Computed values

We ran PBEsol on antiperovskite CGaMn3 (fixed Mn3AlC cell) and found that its magnetic moment is 0.78 μB per atom. Experiment gives unstrained CGaMn3 (cubic perovskite, Pm-3m) a saturation moment per atom of 0.852 μB (ferromagnetic cubic phase).

We ran PBE on Co2Fe2MnNi7 (space group Pmmm) and found that its magnetic moment is 1.35 μB per atom.

When CrTaTe4 (space group P2/m) (spins ferromagnetic) is calculated with rev-vdW-DF2, the magnetic moment is 0.42 μB per atom.

We ran PBE on CoIrRu2 (space group P3m1) (+1% (0001) biaxial strain) and found that its magnetic moment is 0.41 μB per atom.

When cubic CoO6Pb2Te is calculated with WC (remark: not the ground state), the magnetic moment is 0.30 μB per atom.

When Cr3Li2O8Te (space group R-3m) ((10-10)-plane biaxial strain: +2.25%, cell clamped out of plane) is calculated with PBEsol, the magnetic moment is 0.57 μB per atom.

When LiCr3Ag4O8 (space group R-3m) is calculated with r²SCAN, the magnetic moment is 0.44 μB per atom.

When gadolinium nickel borocarbide (space group I4/mmm) is calculated with rSCAN, the magnetic moment is 1.20 μB per atom. Experiment gives it a saturation moment per atom of 1.2 μB (single crystal, in a saturating field, 1.5 K, extraction magnetometry).

When Ca4Co5AsP4 (space group Cmcm) is calculated with PBE, the magnetic moment is 0.00 μB per atom.

When Ni5Th (space group P6/mmm) ((0001)-plane biaxial strain: +1.5%, cell clamped out of plane) is calculated with PBEsol, the magnetic moment is 0.17 μB per atom.

We ran PBEsol on iron orthovanadate (space group Immm) and found that its magnetic moment is 0.00 μB per atom.

We ran PBEsol on Fe3Li2O8Te (space group P63mc) (external pressure of 4.5 GPa) and found that its magnetic moment is 0.79 μB per atom.